Calculated properties

* lithium hafnate (C2/c): r²SCAN total magnetic moment per atom 0.00 Bohr magnetons per atom
* Cs2HgI4 (P21/m): r²SCAN mean atomic volume 50.4 Å^3/atom; vs lab value: Cs2HgI4 (P21): volume 50.80 Å³/atom (diffraction)
* CuBeP (F-43m): r²SCAN formation energy per atom -0.16 eV per atom
* KRa2Nb3O10 (Cmcm): HSE computed VBM–CBM gap 2.92 eV
* orthorhombic MnCoSi, transition: Curie: GGA-PBE magnetic disordering energy 65 meV per spin, ratio of spin-disordered to spin-ordered local moment magnitude 88 %, change in pressure from ordered to disordered local moments 0.0 GPa
* La2NiFeO6 (R-3): r²SCAN+U formation energy per atom -2.65 eV per atom
* Lu3O4Cl (Cmcm): r²SCAN formation energy per atom -3.63 eV per atom
* Mg2RuH4 (Cmcm): r²SCANh computed VBM–CBM gap 1.68 eV
* Li2Mg5Ni3O10 (P-1): r²SCAN formation energy per atom -2.21 eV per atom
* LiPt4Zn3 (P4/mmm): r²SCAN total magnetic moment per atom 0.00 Bohr magnetons per atom
* NaLu2NbO6 (Pnnm): HSE formation energy per atom -3.10 eV per atom
* K2CuCl4·2H2O (P42/mnm): r²SCAN+rVV10 formation energy per atom -1.40 eV per atom; vs lab value: formation enthalpy -1707.1 kJ/mol for K2CuCl4(H2O)2, or -1.361 eV/atom
* Yb2AlSi2 (Immm): r²SCAN mean atomic volume 20.2 Å^3/atom; vs lab value: Yb2AlSi2 (P4/mbm): volume 19.34 Å³/atom (diffraction)
* SrCu2O3 (Cmmm): HSE mean atomic volume 13.3 Å^3/atom
* CeCI (C2/m): r²SCAN+rVV10 largest atomic magnetic moment 0.76 μ_B, net magnetization 0.00 T, energy gain of the FM state over the most stable alternative spin configuration -22 meV per magnetic atom
* TaV2B4P (P-6m2): r²SCAN formation energy per atom -0.82 eV per atom